First-principles data

## Y₃ThCoC₃ (Imm2)
PBEsol, fully quasi-harmonic results
direction-averaged CLTE (PBEsol, full QHA, T = 300 K): 6.4 ppm/°C

## LiBaBS3 (P21/c)
r2SCAN+rVV10 with independent particles and HSE06's gap, at 589 nm results
birefringence at 589 nm (if below the direct band gap): 0.251
index of refraction at λ = 589 nm (if hν is below the direct bandgap): 2.23

## LiAg(CO₃)₂ (P-1)
r2SCAN+D4 results
calculated density: 3.88 g cm⁻³
decomposition energy (negative if stable): 28 meV per atom

## MgRuSb (F-43m)
DFT-r2SCAN results
net magnetization: 0.00 Bohr magnetons per atom

## Ti2CS (P63/mmc)
r2SCAN+rVV10 results
total solar absorptance of a smooth, flat surface: 47 %
−ε′/ε″ (633 nm): 0.00
633 nm reflectivity: 50 %

## LaAsO₄ (I4₁/a), temperature: 300
DFT-r2SCAN results
proportion of heat-carrying phonon scattering due to four-phonon interactions in an r2SCAN BTE calculation at 300 K: 4 %
phonon mean-free-path at a normalised accumulated thermal conductivity of 0.5 at 300 K (Peierls–Boltzmann equation, r²SCAN): 29.5 nm

## BaSrNI (R-3m)
DD-r2SCANH with spin-orbit coupling results
lowest direct band-to-band transition energy minus band gap in DD-r2SCANH: 0.00 eV

## Lu₂RhIn₈ (P4/mmm)
DFT-r2SCAN results
net magnetization: 0.00 Bohr magnetons per atom

## KMnSb (Cmcm)
r2SCAN+rVV10 results
net magnetization: 0.00 Bohr magnetons per atom

## NaAlTe2 (I4/mcm)
a fit to the RPA's screening (on r2SCAN's bands) results
inverse screening radius: 1.13 Å⁻¹

## ilmenite AgSbO3 (R-3)
r2SCAN+rVV10 with independent particles and HSE06's gap results
high-frequency dielectric constant ε∞ in the independent-particle approximation: 4.08
variation of the optical absorption onset with polarisation: 0.64 eV
theoretical maximum solar cell efficiency for a film 500 nm thick: 17.4 %
α(589 nm): 0.89 per μm

## Ca₃Dy₃(BO₃)₅ (P6₃mc)
DFT-PBEsol results
formation enthalpy: -3.06 eV atom⁻¹

## Zr₂CTe₂ (P-3m1)
r2SCAN+rVV10 results
volume: 22.0 A^3/atom

## Cs₂CaBr₄ (I4/mmm)
r2SCAN+rVV10 results
calculated density: 3.68 g cm⁻³
decomposition energy (negative if stable): 8 meV per atom
cohesion energy: 3.58 eV atom⁻¹

## PbCd(CO3)2 (R-3)
DFT-r2SCAN results
volume: 13.1 A^3/atom

## NaLiGa₂S₄ (I-4)
DFT-r2SCAN results
frequency of the highest optical mode at q = 0 neglecting LO–TO splitting: 365 cm^-1
frequency of the most intense Raman mode in the 120–400 cm⁻¹ range: 274 cm^-1
scattering efficiency S of the strongest band at Raman shifts from 120 to 400 cm⁻¹: 310.1 10⁻⁹ per cm and steradian
Raman efficiency summed over all non-longitudinal modes between 120 and 400 cm⁻¹: 524.9 10⁻⁹ per cm and steradian
integrated intensity of the strongest Raman peak between 120 and 400 cm⁻¹ relative to the whole spectrum: 53 %

## Zn4B6O13 (I-43m)
DFT-HSE06 results
computed bandgap: 5.52 eV
lab value: band gap = 5.71 eV (UV cutoff edge in transmission)

## Ta₂Se (P4/nmm)
r2SCAN, for the best-conducting or the mean polarisation results
remark: above a zero of ε1 at 0.84 eV that is too damped to count
lowest plasmon energy ħω_p (highest-conductivity or averaged polarization): 21.86 eV

## Pt₂O₃F₂ (C2/m)
DFT-r2SCAN results
formation enthalpy: -0.86 eV atom⁻¹

## HgAlS₂ (Pbam)
r2SCAN+rVV10 results
net magnetization: 0.00 Bohr magnetons per atom

## In₂Se₃ (C2/m)
DFT-r2SCAN results
calculated density: 5.63 g cm⁻³
cohesion energy: 3.13 eV atom⁻¹
lab value: In2Se3 (phase not stated): density = 5.67 g/cm³ (300 K), cohesive energy = 3.05 eV per atom (heats of formation)

## Cd₃ZnTe₄ (I-42m), temperature: 300, bands: hse06, carriers: electrons, doping: 19
derived from HSE06 and from r2SCAN's bands fitted to HSE06's (with spin-orbit coupling) results
computed fundamental gap including spin–orbit effects: 1.43 eV

## Sn₂TeBr₂ (P-3m1)
r2SCAN+rVV10 results
decomposition energy (negative if stable): 52 meV per atom

## Ba₃MnN₃ (P6₃/m)
r2SCAN+rVV10 results
net magnetization: 0.00 Bohr magnetons per atom

## rock-salt ThC (Fm-3m)
PBEsol, at 300 K with vibrations results
PBEsol volume at 300 K including vibrational effects: 18.69 A^3/atom

## Fe₃V₃AsSe₃ (R3m)
DFT-r2SCAN results
volume: 17.0 A^3/atom

## InGeTe (R-3m), temperature: 600, doping: 20
DFT-r2SCAN results
electron conductivity effective mass m*c (n = 10²⁰ cm⁻³, T = 600 K): 0.17 m_0
n-type Nv*K* at 600 K and a carrier density of 10²⁰ cm⁻³: 0.8
transport effective mass of holes for p = 10²⁰ cm⁻³ at 600 K: 0.30 m_0
p-type Fermi surface complexity factor Nv*K* at 10²⁰ cm⁻³ and 600 K: 1.4
dual-sign Seebeck coefficient at 600 K: 90 μV K⁻¹

## KBiOCl₂ (Cmcm)
DFT-r2SCAN results
net magnetization: 0.00 Bohr magnetons per atom

## Cs₃Cd₄As₄ (I4/mmm)
r2SCAN, from the Fermi surface results
direction-averaged plasma frequency: 1.81 eV

## LuB₂C (Pbam)
r2SCAN+rVV10 results
max. eigenvalue of the ωp tensor: 4.99 eV
difference between the maximum and minimum plasma frequencies: 1.57 eV

## Hf₄Nb₃Pt (P4/mmm)
DFT-r2SCAN results
net magnetization: 0.00 Bohr magnetons per atom

## NaNiF3 (Pm-3m)
r2SCAN+U results
largest site-resolved magnetic moment: 1.72 μ_B
saturation magnetization: 0.00 T
E(lowest non-FM order) − E(FM): -84 meV per magnetic atom
lab value: NaNiF3 (perovskite, Pnma): ordered moment = 2.2 μB (for Ni, neutron diffraction); NaNiF3 (phase not stated): saturation moment per atom = 0.0118 μB (in a saturating field, 77 K, weak ferromagnetic moment of canted antiferromagnet)